formula	symmetry	lab value	theory	remark	result
LiNiFeV2O8	P-1, no. 2	-	r²SCAN+U	-	largest atomic moment 4.02 μB; magnetisation 0.00 T; lead of parallel spins over the best other order -3 meV per magnetic atom
Mn5Al8	I4/mmm, no. 139	-	r2SCAN	-	largest atomic moment 4.19 μB; magnetisation 0.34 T; size of the spin polarisation at Fermi level 18 %; lead of parallel spins over the best other order -25 meV per magnetic atom
NbCoH3	Cmcm	-	r2SCAN	-	largest atomic moment 0.76 μB; magnetisation 0.00 T; size of the spin polarisation at Fermi level 0.0 %; lead of parallel spins over the best other order -22 meV per magnetic atom
Ni3V2S6	C2/m, no. 12	-	r2SCAN	-	largest atomic moment 1.95 μB; magnetisation 0.00 T; size of the spin polarisation at Fermi level 0.0 %; lead of parallel spins over the best other order -135 meV per magnetic atom
Mn4VO5	Immm	-	r²SCAN+U	-	largest atomic moment 4.25 μB
Na4NiOF4	P4/nmm, no. 129	-	r²SCAN+U	-	largest atomic moment 1.66 μB; magnetisation 0.00 T; lead of parallel spins over the best other order -48 meV per magnetic atom
Co2ZnGa	I4/mmm, no. 139	-	r2SCAN	-	largest atomic moment 1.16 μB; magnetisation 0.00 T; size of the spin polarisation at Fermi level 0.0 %; lead of parallel spins over the best other order -31 meV per magnetic atom
Tm5Re2O12	C2/m, no. 12	-	PBE	4f moments left out	largest atomic moment 0.18 μB; magnetisation 0.00 T; lead of parallel spins over the best other order -9 meV per magnetic atom
ZnNi2O4	Fd-3m	-	r2SCAN	-	largest atomic moment 0.96 μB; magnetisation 0.34 T; size of the spin polarisation at Fermi level 100 %; lead of parallel spins over the best other order 6 meV per magnetic atom
Cs2MnV2O6Br2	Cmm2, no. 35	-	r2SCAN	-	largest atomic moment 3.95 μB; magnetisation 0.00 T; lead of parallel spins over the best other order -35 meV per magnetic atom
Be4MnSe5	I-4, no. 82	-	r2SCAN	-	largest atomic moment 4.25 μB; magnetisation 0.00 T; lead of parallel spins over the best other order -3 meV per magnetic atom
1T-manganese(IV) oxide	P-3m1, no. 164	MnO2 (P42/mnm): ordered moment 2.34 μB (for Mn)	r²SCAN+U	-	largest atomic moment 2.71 μB; magnetisation 1.05 T; lead of parallel spins over the best other order 1 meV per magnetic atom
Fe3CoN	Pm-3m, no. 221	-	PBE	-	largest atomic moment 2.16 μB; magnetisation 1.93 T; size of the spin polarisation at Fermi level 60 %; lead of parallel spins over the best other order 52 meV per magnetic atom
TlEuS2	R-3m	-	r2SCAN	-	largest atomic moment 6.38 μB; magnetisation 0.00 T; size of the spin polarisation at Fermi level 0.0 %; lead of parallel spins over the best other order -10 meV per magnetic atom
GdOsIr	Imma, no. 74	-	r2SCAN	-	largest atomic moment 7.10 μB; magnetisation 1.44 T; size of the spin polarisation at Fermi level 15 %; lead of parallel spins over the best other order 28 meV per magnetic atom
ReTcCl8	P2, no. 3	-	r²SCAN+rVV10	-	largest atomic moment 1.79 μB; magnetisation 0.00 T; lead of parallel spins over the best other order -51 meV per magnetic atom
CoAuCl3	R-3c, no. 167	-	r2SCAN	-	largest atomic moment 2.56 μB; magnetisation 0.00 T; lead of parallel spins over the best other order -61 meV per magnetic atom
LiFeO2	Pna21	LiFeO2 (tetragonal, I41/amd): ordered moment 4.5 μB (for Fe, 77 K)	HSE06	-	largest atomic moment 3.75 μB; magnetisation 0.00 T; lead of parallel spins over the best other order -253 meV per magnetic atom
Ba4Mo2O7	C2/m, no. 12	-	r²SCAN+U	-	largest atomic moment 1.30 μB; magnetisation 0.00 T; size of the spin polarisation at Fermi level 100 %; lead of parallel spins over the best other order -35 meV per magnetic atom
Cs2LiVF6	P-3m1, no. 164	-	r²SCAN+U	the magnetic order is undecided	largest atomic moment 1.52 μB; magnetisation 0.14 T; lead of parallel spins over the best other order 0.0 meV per magnetic atom
Gd2ReO5	P4/n, no. 85	-	r2SCAN	-	largest atomic moment 6.85 μB; magnetisation 0.00 T; lead of parallel spins over the best other order -2 meV per magnetic atom
RbHfCl3	P63/mmc, no. 194	-	r2SCAN	-	largest atomic moment 0.34 μB; magnetisation 0.00 T; size of the spin polarisation at Fermi level 0.0 %; lead of parallel spins over the best other order -33 meV per magnetic atom
Fe3ZnC	R-3m	-	r2SCAN	-	largest atomic moment 2.42 μB; magnetisation 0.00 T; size of the spin polarisation at Fermi level 0.0 %; lead of parallel spins over the best other order -96 meV per magnetic atom
Ba2ZnGa2Si	P-6m2, no. 187	-	r2SCAN	-	largest atomic moment 0.07 μB; magnetisation 0.01 T; size of the spin polarisation at Fermi level 36 %; lead of parallel spins over the best other order 4 meV per magnetic atom
SrCu2O3	Cmmm, no. 65	-	r2SCAN	-	largest atomic moment 0.51 μB; magnetisation 0.00 T; lead of parallel spins over the best other order -105 meV per magnetic atom
Na2Mn3F12	P2, no. 3	-	r²SCAN+U	the magnetic order is undecided	largest atomic moment 4.09 μB; magnetisation 0.58 T; lead of parallel spins over the best other order 0.0 meV per magnetic atom
Li2FeCl5	C2/c, no. 15	-	r²SCAN+U	-	largest atomic moment 4.05 μB; magnetisation 0.00 T; lead of parallel spins over the best other order -23 meV per magnetic atom
Mn3GaC	Pm-3m, no. 221	ordered moment 1.8 μB (cubic, for Mn, 4.2 K), saturation moment per atom 0.6622 μB (powder, in a saturating field, 4.2 K, high-field magnetisation)	r2SCAN	-	largest atomic moment 3.07 μB; magnetisation 0.00 T; size of the spin polarisation at Fermi level 0.0 %; lead of parallel spins over the best other order -16 meV per magnetic atom
Ag3Ti2F14	P-1	-	r²SCAN+U	the magnetic order is undecided	largest atomic moment 0.48 μB; magnetisation 0.03 T
Na2MnAsCl	P4/nmm	-	PBE	-	largest atomic moment 3.42 μB; magnetisation 0.00 T; lead of parallel spins over the best other order -411 meV per magnetic atom
CaMoF6	P-1, no. 2	-	r²SCAN+U	the magnetic order is undecided	largest atomic moment 1.10 μB; magnetisation 0.17 T; lead of parallel spins over the best other order -0.1 meV per magnetic atom
MnFeScO4	Imma, no. 74	-	r2SCAN	-	largest atomic moment 3.87 μB; magnetisation 0.00 T; lead of parallel spins over the best other order -214 meV per magnetic atom